Simulation summary

Within DFT-PBE, PtNi2TeO6 [#146] (remark: without LO-TO splitting) is found to have a highest zone-center phonon of 534 cm-1.
ordered In1.5Al0.5O3 [#155] (R3 site ordering, fraction of unlike pairs = 38%) was studied in DFT-PBE, where its formation energy equals -1.88 eV/atom.
MgAl2O4 [R3m] (-1.5% biaxial strain in the (0001) plane, other dimensions held) was studied in DFT-PBE, where its mean distance to the nearest neighbour equals 1.864 Å, its shortest distance from O to its first shell of neighbours equals 1.814 Å and its longest distance from O to its first shell of neighbours equals 2.043 Å.
Within PBE+D3(BJ), Sb2Sr2CaCu2O8 [I4/mmm] is found to have a density of 5.601 g/cm³, a mean distance to the nearest neighbour of 2.117 Å, a lattice constant a of 3.710 Å, a lattice constant c of 30.76 Å and a mean distance from the Sb site to its first shell of neighbours of 1.933 Å.
Ga2AsCl [#31] was studied in WC (remark: doubtful), where its electron effective mass equals 0.43 m_e.
AuTe2I [#51] (-0.8% axial strain in the [010] direction) was studied in DFT-PBEsol, where its volume equals 29.8 Å³/atom. In experiments on unstrained AuTe2I (Pmma), the volume is 30.24 Å³/atom (diffraction).
Within DFT-PBE, Ir2GaSn [#187] is found to have a volume of 18.3 Å³/atom.
CaHBr (calcium hydride bromide) [#129] was studied in GW (G0W0@PBE), where its calculated smallest direct gap equals 6.190 eV.